First-principles data

1. ordered In0.75Al0.25Sb (#8), Cm ordering, 38% unlike pairs: PBEsol formation energy -0.08 eV per atom
2. IrPtS2Te2 (Cm): LDA formation energy -0.34 eV per atom
3. InSb (#129): optB88-vdW formation energy 0.12 eV per atom [lab value: InSb (F-43m): formation enthalpy -30.5 kJ/mol]
4. CsKMgSe2 (#115): PBEsol formation energy -0.84 eV per atom
5. PdCr2RuP4 (#164): MACE-MPA-0 (machine-learned potential) formation energy -0.41 eV per atom
6. Rb2Mn2NiO4 (C2/c): PBE+U formation energy -1.59 eV per atom
7. 2H-TaSe2 (P63/mmc): PET-MAD-S 1.6 (machine-learned potential) (remark: doubtful: it includes the strain energy of another functional's geometry) formation energy -0.92 eV per atom
8. BaPbZr2O6 (#38): MACE-MPA-0 (machine-learned potential) formation energy -2.98 eV per atom
9. W2Ni (Fm-3m): PET-OMat-S (machine-learned potential) formation energy 0.77 eV per atom
10. ordered Sc0.5Ga0.5N (#166): RPBE (remark: doubtful: it includes the strain energy of another functional's geometry) formation energy -0.75 eV per atom
11. GaTe (#186): PBE+D3 (remark: doubtful: it includes the strain energy of another functional's geometry) formation energy -0.36 eV per atom [lab value: GaTe (C2/m): formation enthalpy -78.8 kJ/mol (298 K, calorimetry)]
12. Pd2Ni2SnSi3 (Pm): PET-OMat-S (machine-learned potential) formation energy -0.40 eV per atom
13. CuCrS2 (#166): PBEsol formation energy -0.47 eV per atom
14. Pb2CGe (#8): PET-MAD-S 1.6 (machine-learned potential) formation energy 0.92 eV per atom
15. ordered W0.25Mo0.75Te2 (#6): optB88-vdW (remark: doubtful: it includes the strain energy of another functional's geometry) formation energy -0.16 eV per atom
16. TiMoSi2 (#25): MACE-MPA-0 (machine-learned potential) (remark: doubtful: it relaxed to a cell whose proportions differ from the given one's by over 8%) formation energy -0.35 eV per atom
17. Cr2MnFe (P4/mmm): PET-OMat-S (machine-learned potential) formation energy 0.10 eV per atom
18. L12 Ni3Pt (#221): PBEsol formation energy -0.07 eV per atom
19. BaCd2PSb (P3m1): PBEsol formation energy -0.53 eV per atom
20. CdGeN2 (#187): SevenNet-l3i5 (machine-learned potential) (remark: doubtful: it includes the strain energy of another functional's geometry) formation energy 0.99 eV per atom
21. HfZrSi2O8 (Pmm2): PBEsol formation energy -2.75 eV per atom
22. Cd4Zn2S3Se3 (P3m1): PET-OMat-S (machine-learned potential) formation energy -0.65 eV per atom
23. TiPdTe4 (#10): SevenNet-0 (machine-learned potential) (remark: doubtful: it includes the strain energy of another functional's geometry) formation energy -0.53 eV per atom
24. ordered CdS0.8Te0.2 (#87): PBEsol formation energy -0.46 eV per atom